formula; symmetry; case; functional; remark; result; measured
rock-salt SnS; Fm-3m; -; DFT-LDA; -; volume per atom 23.1 Å³ per atom; volume = 24.39 Å³/atom (diffraction)
ferroelectric orthorhombic O₂Zr; -; -; DFT (PBEsol); without LO-TO splitting; highest optical phonon frequency at Γ 712 cm-1; O2Zr (monoclinic, P21/c): highest zone-centre phonon = 757 cm⁻¹ (highest Raman-active mode, Raman spectroscopy)
NbS₃SeTa; P3m1, trigonal; -; DFT (PBEsol); -; mean density of states in a window of roughly ±0.2 eV centred on EF 0.827 states/eV per atom; -
ordered Cd₀.₂₅Zn₀.₇₅Se; P4̄3m, cubic; -; PET-MAD-S 1.6 (machine-learned potential); -; bulk modulus 57 GPa; -
wurtzite GaP; -; ε_[112̄0] = -1%, uniaxial; GW (G₀W₀@PBE); -; computed Eg 2.03 eV; GaP (P63mc): band gap = 2.19 eV (nanostructure, film, 10 K, photoluminescence excitation)
I₂Mn; -; sheet, uniaxially strained by -2% along a shortest lattice vector; DFT (PBE); -; "directionally averaged hole effective mass (harmonic mean) 0.534 m_0; largest local magnetic moment (spin contribution) 4.196 μ_B"; -
As₂PTlZn₃; P6̄m2, hexagonal; biaxial ε∥ = -0.5%, (0001) plane; optB88-vdW; -; volume per atom 22.8 Å³ per atom; -
N₈Si₃Zr₃; Pm, monoclinic; -; DFT (PBE); -; volume per atom 13.8 Å³ per atom; -
sinoite (N₂OSi₂); -; biaxial ε∥ = -3.6%, (010) plane; DFT (PBE); -; computed minimum direct band gap 5.474 eV; -
SiTi; Cmmm, orthorhombic; biaxial ε∥ = +3%, (010) plane; DFT (PBEsol); -; "cell parameter a 3.744 Å; length of lattice vector b 3.918 Å; length of lattice vector c 3.903 Å; mass density 4.407 g/cm^3; average nearest-neighbor distance ⟨dNN⟩ 2.704 Å; shortest center-to-vertex distance in the Ti coordination polyhedron 2.704 Å"; unstrained SiTi (Pnma): density = 4.21 g/cm³ (X-ray)
VCuI2F; C2/m; -; DFT (PBEsol); -; E_form -0.76 eV/atom; -
matlockite-type BrFSr; -; -; DFT (PBE); without LO-TO splitting; highest optical phonon frequency at Γ 277 cm-1; -
Al₂LuO₆Y; P3̄m1, trigonal; -; HSE06@PBE; -; computed minimum direct band gap 5.939 eV; -
SbVC2; -; sheet, +1.2% biaxial strain in its plane; HSE06 hybrid DFT; doubtful; EA 5.33 eV; -
ZrNBr; Pmmn; -1.6% biaxial strain in the (001) plane; r2SCAN+D3(BJ); -; volume per atom 21.1 Å³ per atom; unstrained ZrNBr (Pmmn): volume = 21.37 Å³/atom (diffraction)
ordered Sn₀.₅Si₀.₅O₂; Cmmm, orthorhombic; biaxial ε∥ = -2%, (001) plane; SCAN; -; computed minimum direct band gap 3.224 eV; -